With PBE+D3(BJ), we obtain for HfZrS2Se2 in P-3m1 (remark: doubtful: the gap is so narrow that the bands may be crossed or inverted) a calculated minimum direct band gap of 0.660 eV.

With PBEsol, we obtain for Al4Cu in Ccce, #68 (at 5 GPa) a maximum distance from Al to its first-shell neighbors of 2.995 angstrom and a change in cell volume of -5.314 %.

Calculations on Rb2Au2I5Cl in Cm (-3% biaxial strain in the (100) plane) with HSE06@PBE yield a calculated electronic band gap of 0.7 eV.

Calculations on Sn2Cu3Ni3 in R-3m, #166 (at 2.5 GPa) with PBEsol yield an atomic volume of 13 Å³/atom.

With PBE, we obtain for LiNaSe in F-43m, #216 (-2.25% biaxial strain in the (001) plane) a calculated electronic band gap of 2.6 eV.

Calculations on ordered W0.25Mo0.75S2 in Pmm2, #25 (+1% biaxial strain in the (010) plane) with rev-vdW-DF2 yield a hole conductivity effective mass (directional harmonic mean) of 0.716 m0, a ΔE vs. the undeformed cell of 2.818 meV per atom and an avg. in-plane stress (+ = tension) of 2.673 GPa.

Calculations on ZnPbS2 in P-6m2, #187 with vdW-DF-cx (remark: doubtful) yield an electron band mass of 0.25 m0.

Calculations on Ba2TiSnO6 in P4/mmm with PBE yield an E_f of -2.7 eV per atom.

Calculations on alpha-BeSO4 with r2SCAN yield an atomic volume of 12 Å³/atom. As measured, it has a volume of 11.59 Å³/atom (diffraction).

With PBE, we obtain for Cr2YRbO6 in P4/mmm, #123 (spins alternating (001) planes) a net spin moment of 0.0 μ_B/atom.

Calculations on Al2CuCo in P4/mmm, #123 with SevenNet-l3i5 (machine-learned potential) (remark: doubtful: it relaxed to a cell whose proportions differ from the given one's by over 8%) yield a Voigt–Reuss–Hill shear modulus of 52.49 GPa, a Hill Young's modulus EH of 141.2 GPa, a C11 of 223.7 GPa, a C12 of 125.7 GPa, a C13 of 134.9 GPa and a C33 of 158.5 GPa.

With PBE, we obtain for MnFePt in Fmm2 (-1.5% uniaxial strain along [001]) (remark: doubtful: the cell may not be fully relaxed) a maximum site-projected spin moment of 2.555 Bohr magnetons and an applied uniaxial stress (σ > 0 for tension) of -2.487 GPa.

With PET-OMat-S (machine-learned potential), we obtain for MgLi2SiS4 in Pmn21 a Voigt–Reuss–Hill shear modulus of 17.72 GPa, a Hill Young's modulus EH of 46.50 GPa, a ν_VRH of 0.312, a longitudinal wave speed cL in a polycrystal of 5.736 km s⁻¹, a transverse elastic wave velocity in the polycrystal of 2.998 km s⁻¹ and a Debye temperature from elastic constants of 365.0 K.

With MACE-MPA-0 (machine-learned potential), we obtain for Pd5Ge2 in R-3m (remark: without LO-TO splitting) a highest-frequency Γ mode without LO–TO splitting of 214 1/cm.

With PET-OMat-S (machine-learned potential), we obtain for RuZrSi4 in Amm2, #38 an atomic volume of 15 Å³/atom.

Calculations on PbZrO3 in I4/mcm with CHGNet 0.3.0 (machine-learned potential) yield an atomic volume of 15 Å³/atom. Experiment gives PbZrO3 (Pbam) a volume of 14.25 Å³/atom (300 K, diffraction).